First-principles data

When tetragonal BaCuSi₂O₆ (Chinese purple) (space group I4/mmm, #139) is calculated with r2SCAN, the volume is 13.9 Å³/atom. Experimentally, BaCuSi2O6 (I41/acd) has a volume of 13.86 Å³/atom (diffraction).
We ran r2SCAN on Nb2F5 (space group Im-3m) and found that its elongation of the equilibrium shape is 1, its flatness of the equilibrium shape is 1, its mean surface energy of the equilibrium shape is 0.43 J/m², its formation energy of a 5 nm particle is -2.989 eV per atom and its sphericity of the equilibrium shape is 0.92.
We ran r2SCAN on tetragonal Sn₃Pt₄Tb₆ (space group I4/mcm, #140) (remark: 4f moments left out) and found that its largest atomic moment is 0.05 μB, its magnetisation is 0.04 T and its size of the spin polarisation at Fermi level is 5 %.
We ran r2SCAN on monoclinic TaHf₅Rb₂N₉ (space group Cm, #8) and found that its bulk modulus is 118 GPa.
We ran r2SCAN on tetragonal TaCa₄O₄ (space group P4/nmm, #129) (remark: the magnetic order is undecided) and found that its net magnetic moment is 0.02 μB/atom.
When the (101̄0) hexagonal Zn₃Ni₂La surface (space group P6/mmm, #191) is calculated with RPBE (remark: on the LaZn side of (10−10), next to La and Zn), the barrier to splitting gaseous N2 in RPBE is 0.69 eV, the barrier to splitting adsorbed N2 in RPBE is 1.02 eV, the transition-state energy for splitting N2 in RPBE is 0.69 eV and the energy of N2's fragments side by side in RPBE is -0.41 eV.
When Ni3Ga (space group Pm-3m) is calculated with r2SCAN, the formation energy is -0.28 eV/atom.
When tetragonal Zr₂AlSiSe₂ (space group P4̄m2, #115) is calculated with r2SCAN, the bulk modulus is 112 GPa.
We ran r²SCANh on orthorhombic NiScAs (space group Pnma, #62) and found that its net magnetic moment is 0.00 μB/atom.
We ran r2SCAN on monoclinic Dy₂O₄ (space group C2/m, #12) (remark: 4f moments left out) and found that its net magnetic moment is 0.00 μB/atom.
When tetragonal Hf₃Ca₂C₃O₂ (space group I4/mmm, #139) is calculated with r2SCAN, the shear modulus is 136 GPa and the Young's modulus is 325 GPa.
When tetragonal Cd₁₃PbLi₂Se₁₆ (space group I4̄2m, #121) is calculated with r²SCAN+rVV10, the bulk modulus is 45 GPa.
When cubic IrMnSi₂ (space group Fm3̄m, #225) (compare: mixture) is calculated with RPBE, the volume in RPBE is 12.30 Å³ per atom and the formation energy in RPBE is -0.418 eV per atom.
We ran HSE06 on tetragonal IrSr₂LiO₆ (space group I4/m, #87) and found that its formation energy is -1.76 eV/atom.
When CaAl2Si2-type BaMg2As2 (space group P-3m1) is calculated with HSE06 with spin-orbit coupling where it matters, at 300 K, the density-of-states mass of the holes in HSE06 is 0.61 mₑ.
When orthorhombic PdGaGeIrTe₂ (space group Pca2₁, #29) is calculated with rev-vdW-DF2, the volume is 20.5 Å³/atom.